compound, symmetry, system, functional, atomic volume [Å³ per atom], experiment
PtZr, Cmcm, -, LDA, 18, PtZr (Pm-3m): volume = 18.13 Å³/atom (diffraction)
CrCmO₃, R-3c, -, r²SCAN+U, 11, -
WCo₂Si, Cm, -, r²SCAN, 12, -
RbPdBr3, Pm-3m, -, r²SCAN, 29, -
In₂HgSeS₃, Imm2, -, r²SCAN+rVV10, 24, -
Ir₄Na₃Ge₄, I-43m, -, r²SCAN, 19, -
VPuO₃, Pnma, -, r²SCAN+U, 12, -
Fe₃Na₂O₈, C2/m, -, r²SCAN, 11, -
CrNa₂Se₂, Immm, -, r²SCAN+rVV10, 23, -
TlLi₃O₂, P-3m1, -, r²SCANh, 12, -
HgCl, P62, -, r²SCAN+rVV10, 27, HgCl (I4/mmm): volume = 27.35 Å³/atom (diffraction)
Al₂Cr, I4/mmm, treated as non-magnetic, r²SCAN, 14, -
NaRbO, Pnma, -, r²SCAN+rVV10, 17, -
Ag₂TeSe₂S, Cc, -, HSEsol, 25, -
Ni₃SrO₆, P-31m, -, r²SCAN+rVV10, 12, -
Ba3InN, Pm-3m, -, r²SCAN+rVV10, 34, -